* Cu4MoPt5 (P4/mmm), under biaxial strain of -2% in the (001) plane: DFT-r2SCAN strain normal to the (001) plane 2.930 %
* Nb3Pt2Si4Ta (Cm): DFT-r2SCAN energy of formation -0.75 eV/atom
* C13H10N4O5 (C2), under biaxial strain of +3% in the (010) plane: r2SCAN+D3(BJ)-ATM energy relative to the unstrained cell 1.398 meV/atom, mean in-plane stress, positive in tension 0.673 GPa
* C10H20MgO12 (P-1): DFT (LDA) (remark: doubtful) hole mass (harmonic mean over directions) 4.322 m_e
* TcPdO4 (P21/c), -1.5% biaxial strain in the (001) plane: MACE-MPA-0 (machine-learned potential) energy relative to the unstrained cell 3.460 meV/atom, mean in-plane stress, positive in tension -3.277 GPa
* Ag2Cl6NaY (R3): MACE-MPA-0 (machine-learned potential) shear modulus (Hill average) 6.70 GPa, Young's modulus (Hill average) 18.55 GPa, elastic constant C11 37.03 GPa, elastic constant C12 23.14 GPa, elastic constant C13 20.85 GPa, elastic constant C33 35.37 GPa
* S3Se5VW3 (P3m1): DFT (LDA) density of states within about 0.4 eV of the Fermi level 0.288 states/eV per atom, spin polarisation near the Fermi level -4.77 %, largest spin moment on one atom 0.364 μB
* WCr4Al (F-43m): DFT-PBEsol theoretical band gap 0.00 eV
* Al3GaNb2 (R-3m): r2SCAN+SOC volume 15.6 Å³/atom
* Ba2O6SnTi (Fm-3m): BLYP+U theoretical band gap 2.97 eV
* GaIn3O12Y4 (P-1): mBEEF theoretical smallest direct gap 3.573 eV
* Cs2Hg2S3 (C2/m): DFT-r2SCAN hole mass (harmonic mean over directions) 0.621 m_e
* Ag2S2SiTe2Zn (C2): DFT-HSE06 energy relative to the Fmm2 order -7.265 meV/atom
* V3CAs (Cmcm): PET-OMAD-S (machine-learned potential) volume 11.7 Å³/atom; vs measured: volume 12.21 Å³/atom (diffraction)
* lithium iodate (P63), uniaxially strained by +2% along [0001]: DFT (LDA) mean electron mass 0.59 m_e
* Co5Ni2 (C2/m): SevenNet-0 (machine-learned potential) lowest optical phonon at the zone centre (negative if imaginary) 129.2 cm⁻¹